Computed values

## cubic silver hexafluoroantimonate (AgSbF6) (space group Fm-3m)
DFT (r2SCAN) results
atomic volume: 20.1 A^3/atom
measured: AgSbF6 (Ia-3): volume = 14.93 Å³/atom (diffraction)

## NdNi2As2 (space group I4/mmm)
DFT (r2SCAN) results
atomic volume: 16.6 A^3/atom
measured: NdNi2As2 (P4/nmm): volume = 16.15 Å³/atom (diffraction)